Simulation summary

| Compound | Symmetry | System | lab value | Method | Remark | Result |
|---|---|---|---|---|---|---|
| HfNb<sub>3</sub>V<sub>2</sub>N<sub>6</sub> | P3m1 | - | - | BEEF-vdW | - | density of states within about 0.4 eV of the Fermi level 0.357 states/eV per atom |
| SrMgAgSn2 | I-4m2 | -1.5% uniaxial strain along [001] | - | r²SCAN | - | volume 26.4 Å³/atom |
| BaAgI<sub>2</sub>Br | C2 | - | - | r²SCAN+D3(BJ) | - | volume 38.2 Å³/atom |
| NaSnP | P3m1 | - | - | r²SCAN | - | energy of formation -0.39 eV/atom |
| Ga<sub>5</sub>P<sub>4</sub>Bi | R3m | - | - | GGA-PBEsol | - | volume 22.1 Å³/atom |
| CrGa<sub>2</sub>S<sub>4</sub> | P-3m1 | +1.5% biaxial strain in the (0001) plane | - | HSE | - | largest spin moment on one atom 3.694 μB |
| La<sub>2</sub>Ge<sub>2</sub>S | R-3m | - | - | r²SCAN+SOC | - | volume 24.8 Å³/atom |
| CdI2-type SiS2 | P-3m1 | +1.5% biaxial strain in the (0001) plane | unstrained SiS2 (bulk chain structure of edge-sharing tetrahedra, Ibam): highest zone-centre phonon 630 cm⁻¹ (Raman) | BEEF-vdW | without LO-TO splitting | top optical phonon 547 cm-1 |
| CsKAg<sub>2</sub>ZrS<sub>4</sub> | P2 | +2.4% biaxial strain in the (010) plane | - | r²SCAN | - | volume 29.5 Å³/atom |
| AlB2P2As | I-4m2 | +3% biaxial strain in the (100) plane | - | PET-OMat-S (machine-learned potential) | - | mean lattice thermal conductivity at 300 K 84.48 W/(m K); lattice thermal conductivity across the c axis at 300 K 100.7 W/(m K); mean lattice thermal conductivity at 300 K with a single isotope of each element 86.06 W/(m K) |
| Hg<sub>3</sub>ZnTe<sub>4</sub> | Pm | -1.2% uniaxial strain along [100] | - | HSE | - | theoretical band gap 0.45 eV |
| CsCl-type RhIn | Pm-3m | -3% biaxial strain in the (001) plane | - | SevenNet-0 (machine-learned potential) | without LO-TO splitting | top optical phonon 169 cm-1 |
| WPt3Zn2 | P4/mmm | - | - | r²SCAN+D3(BJ)-ATM | - | density of states within about 0.2 eV of the Fermi level 0.389 states/eV per atom |
| K<sub>2</sub>Be<sub>2</sub>PAs | P-6m2 | - | - | r²SCAN | - | density 2.573 g/cm³; mean distance to the nearest neighbour 2.593 Å; lattice constant a 3.811 Å; lattice constant c 10.37 Å; mean distance from the K site to its 12 nearest neighbours 3.400 Å |
| TaW<sub>4</sub>N<sub>5</sub> | Amm2 | - | - | r²SCAN | - | lattice constant a 2.885 Å; lattice constant b 14.36 Å; lattice constant c 4.971 Å; density 15.91 g/cm³; mean distance to the nearest neighbour 2.191 Å |
| NbW<sub>2</sub>Mo<sub>9</sub> | Immm | +1.5% biaxial strain in the (010) plane, other dimensions held | - | HSE | - | theoretical band gap 0.00 eV |
| Zn4SSeTe2 | I-42m | - | - | WC | doubtful: it includes the strain energy of another functional's geometry | energy of formation -0.54 eV/atom |
| Sr2Ru4Si2AsP | Amm2 | -2% uniaxial strain along [010] | - | GGA-PBEsol | without LO-TO splitting | top optical phonon 401 cm-1 |
| Cd<sub>3</sub>Te<sub>2</sub>Se | Cm | - | - | r²SCAN0 | - | volume 32.6 Å³/atom |
| Na<sub>2</sub>TlNbO<sub>4</sub> | I-42m | -2% biaxial strain in the (001) plane | - | GGA-PBEsol | - | lowest optical phonon at the zone centre (negative if imaginary) 24.16 cm⁻¹; mean electronic relative permittivity 3.907; long-wavelength refractive index (mean over directions) 1.977; birefringence (extraordinary less ordinary index) -0.074 |
| InGaSTe | Pmn2<sub>1</sub> | - | - | GGA-PBEsol | doubtful | static permittivity 19.5 |
| geikielite (MgTiO<sub>3</sub>) | R-3 | - | volume 10.25 Å³/atom (diffraction) | vdW-DF-cx | - | volume 10.4 Å³/atom |
| Ca<sub>2</sub>Pd<sub>2</sub>Zn | Immm | - | - | r²SCAN | - | electron-phonon coupling constant λ 0.223; electrons' mean free path at 300 K 15.48 nm |
| CaLaAsTe | R3m | - | - | DFT-LDA | - | hole mass (harmonic mean over directions) 0.505 m_e |
| BaSrPb<sub>4</sub>Te<sub>6</sub> | C2/m | -2.4% uniaxial strain along [010] | - | rev-vdW-DF2 | - | theoretical band gap 1.17 eV |
| zinc-blende SiGe | F-43m | +2.4% shear strain between [001] and [110] | Si0.5Ge0.5 (alloy, amorphous): optical gap 1.45 eV (film, hydrogenated a-Si,Ge:H, about 50 at.% Ge, glow discharge, Tauc plot) | HSE | - | theoretical band gap 1.04 eV |
| CdHg3TeSSe2 | Amm2, no. 38 | - | - | r²SCAN | without LO-TO splitting | top optical phonon 228 cm-1 |
| FeGa<sub>2</sub>Si | P6<sub>3</sub>/mmc | -2.4% biaxial strain in the (0001) plane | - | PET-OMat-S (machine-learned potential) | - | lowest optical phonon at the zone centre (negative if imaginary) 101.7 cm⁻¹ |
| BaAl<sub>2</sub>S<sub>4</sub> | Cccm | - | - | PET-MAD-S 1.6+D3(BJ) (machine-learned potential) | without LO-TO splitting | top optical phonon 531 cm-1 |
| Ru<sub>2</sub>Pt | R32 | - | - | vdW-DF-C09 | - | volume 14.0 Å³/atom |
| Ga<sub>2</sub>Al<sub>2</sub>N<sub>3</sub>Sb | Cmm2 | - | - | LAK | - | density of states within about 0.2 eV of the Fermi level 0.281 states/eV per atom |
| α-BeO | - | +2% biaxial strain in the (10-10) plane | unstrained BeO (P63mc): band gap 10.59 eV (ground-state structure, not zinc-blende) | rMS-RPBEl | - | theoretical band gap 7.40 eV |